Crystal & Space group & System & Method & Remark & Result & experimental value \\
\hline
alpha-RbN3 & I4/mcm & - & r²SCAN+D3(BJ) & - & formation energy from the elements -0.2 eV/atom & formation enthalpy = -0.29 kJ/mol \\
LaRu & P63/mmc & - & HSE & - & frequency of the lowest Γ-point optical mode (negative values denote imaginary frequencies) 58.01 1/cm & - \\
ScAlGe & P-62m & - & GGA-PBEsol & - & frequency of the lowest Γ-point optical mode (negative values denote imaginary frequencies) 101.8 1/cm; basal-plane resistivity due to electron-phonon scattering at room temperature 110.6 μΩ-cm; phonon-limited electrical resistivity ρ$_{c}$ at room temperature 64.39 μΩ-cm; electron-phonon coupling constant λ 0.470; conduction-electron mean free path at room temperature 3.939 nm & - \\
AuPdSb & P213 & - & sX-LDA & - & calculated VBM–CBM gap 0.0 eV & - \\
face-centered cubic Ir & - & - & r²SCAN & - & electronic density of states near the Fermi level (within about 0.2 eV) 0.884 states/eV per atom; average Fermi velocity 8.154 10⁵ m/s; modulus of rigidity (Hill average) 237.2 GPa; E$_{VRH}$ 589.0 GPa; elastic stiffness constant C$_{11}$ 631.9 GPa; elastic stiffness constant C$_{12}$ 253.2 GPa & shear modulus = 214 GPa, Young's modulus = 510 GPa (in tension), C11 = 600 GPa (fcc, 298 K, adiabatic), C12 = 242 GPa (fcc, 298 K) \\
rhombohedral Pt$_{3}$Ca$_{2}$Si & R-3m, #166 & - & GGA-PBEsol & - & average volume per atom 18 A^3/atom & - \\
rhombohedral RhAgS$_{2}$ & R-3m, #166 & - & GGA-PBEsol & without LO-TO splitting & highest phonon wavenumber at q = 0 (without LO–TO splitting) 404 1/cm & - \\
rhombohedral ZnSrO$_{2}$ & R-3m, #166 & - & rigid-ion Morse (force field) & doubtful: it relaxed to a cell whose proportions differ from the given one's by over 8% & elastic stiffness constant C$_{11}$ 54.08 GPa; elastic stiffness constant C$_{12}$ 22.18 GPa; elastic stiffness constant C$_{13}$ 34.88 GPa; elastic stiffness constant C$_{33}$ 205.2 GPa; elastic stiffness constant C$_{44}$ -36.29 GPa & - \\
rhombohedral Al$_{2}$In$_{3}$N$_{3}$P$_{2}$ & R3m, #160 & - & r²SCAN+SOC & - & average volume per atom 17 A^3/atom & - \\
MgY2Ag & Fm-3m & - & GGA-PBEsol & - & electronic density of states near the Fermi level (within about 0.2 eV) 1.198 states/eV per atom; average Fermi velocity 2.474 10⁵ m/s; modulus of rigidity (Hill average) 24.07 GPa; E$_{VRH}$ 63.32 GPa; elastic stiffness constant C$_{11}$ 76.12 GPa; elastic stiffness constant C$_{12}$ 47.61 GPa & - \\
monoclinic Al$_{2}$Ga$_{4}$N$_{4}$SbP & Cm, #8 & biaxial ε$_{∥}$ = -1.5%, (100) plane & GGA-PBEsol & without LO-TO splitting & highest phonon wavenumber at q = 0 (without LO–TO splitting) 688 1/cm & - \\
YVO4 & I41/amd & - & r²SCAN & - & modulus of rigidity (Hill average) 53.35 GPa; E$_{VRH}$ 142.1 GPa; elastic stiffness constant C$_{11}$ 254.5 GPa; elastic stiffness constant C$_{12}$ 50.51 GPa; elastic stiffness constant C$_{13}$ 88.77 GPa & Young's modulus = 133 GPa, C11 = 244.5 GPa (zircon, 300 K, ultrasonic), C12 = 48.9 GPa, C13 = 81.2 GPa \\
cubic Mn$_{3}$Si & Fm-3m, #225 & uniaxial [001] strain of -1.2% & GGA-PBEsol & doubtful & total magnetic moment per atom 0.3 μB/atom & - \\
Ba3PCl3 & Pm-3m & - & SCAN0 & - & calculated min. direct gap 2.532 eV & - \\
ilmenite-type LiAsO3 & R-3 & - & WC & - & calculated min. direct gap 4.061 eV & - \\
cubic CuRhIrTi & F-43m, #216 & - & HSE12s & - & calculated VBM–CBM gap 0.0 eV & - \\
CuCrO2 & Cmcm & at 1.5 GPa & AM05+U & - & total magnetic moment per atom 0.0 μB/atom & - \\
SrCa2O3 & Immm & - & HSE & - & calculated min. direct gap 4.171 eV & - \\
cristobalite-type PNO & I2$_{1}$2$_{1}$2$_{1}$, #24 & - & PET-OMat-S (machine-learned potential) & - & average volume per atom 13 A^3/atom & - \\
CaAl2Te4 & Cccm & - & r²SCAN & - & effective mass of electrons 0.32 m0 & - \\
monoclinic Ga$_{2}$In$_{2}$N$_{3}$As & Cm, #8 & - & PET-OMat-S (machine-learned potential) & - & bulk modulus B 89 GPa & - \\
rhombohedral Mg$_{3}$BeS$_{3}$Se & R3m, #160 & - & r²SCAN & without LO-TO splitting & highest phonon wavenumber at q = 0 (without LO–TO splitting) 603 1/cm & - \\
tetragonal AlAs & P4/nmm, #129 & - & DFT-LDA & doubtful: the gap is so narrow that the bands may be crossed or inverted & calculated VBM–CBM gap 0.1 eV & AlAs (F-43m): band gap = 2.17 eV (indirect, approximate) \\
tetragonal ordered Ge$_{0.75}$Si$_{0.25}$ & P-4m2, #115 & - & DFT-LDA & doubtful: the gap is so narrow that the bands may be inverted & effective mass of electrons 0.10 m0 & - \\
monoclinic CoCaS$_{2}$O$_{8}$ & C2/m, #12 & - & GGA-PBEsol & - & modulus of rigidity (Hill average) 33.87 GPa; E$_{VRH}$ 86.04 GPa; maximum spin magnetic moment on a single atom 2.543 μ_B; polycrystalline Poisson's ratio ν (Hill average) 0.270; polycrystalline longitudinal sound velocity 5.718 km/s; speed of sound (shear waves, polycrystal) 3.209 km/s & - \\
tetragonal NiNb$_{2}$ & I4/mcm, #140 & - & MACE-MPA-0 (machine-learned potential) & - & formation energy from the elements -0.2 eV/atom & - \\
rhombohedral In$_{2}$Sc$_{3}$Y$_{2}$N$_{7}$ & R3m, #160 & - & GGA-PBEsol & - & frequency of the lowest Γ-point optical mode (negative values denote imaginary frequencies) 62.96 1/cm & - \\
CsNa2InCl6 & R3 & - & HSE & doubtful & hole eff. mass (directional harmonic avg.) 3.358 m0 & - \\
tetragonal MgKRbH$_{4}$ & I4mm, #107 & - & PBEsol+D4 & - & bulk modulus B 23 GPa & - \\
gamma-Mg$_{2}$GeO$_{4}$ & - & - & GGA-PBEsol & - & formation energy from the elements -2.4 eV/atom & - \\
orthorhombic AlW$_{3}$Nb$_{4}$ & Pmmm, #47 & - & MACE-MPA-0 (machine-learned potential) & - & modulus of rigidity (Hill average) 69.29 GPa; E$_{VRH}$ 188.5 GPa; polycrystalline Poisson's ratio ν (Hill average) 0.360; polycrystalline longitudinal sound velocity 5.224 km/s; speed of sound (shear waves, polycrystal) 2.441 km/s; elastic Debye temperature θ$_{D}$ 318.5 K & - \\
trigonal ZnHgCd$_{2}$S$_{4}$ & P3m1, #156 & - & HISS & - & calculated VBM–CBM gap 2.1 eV & - \\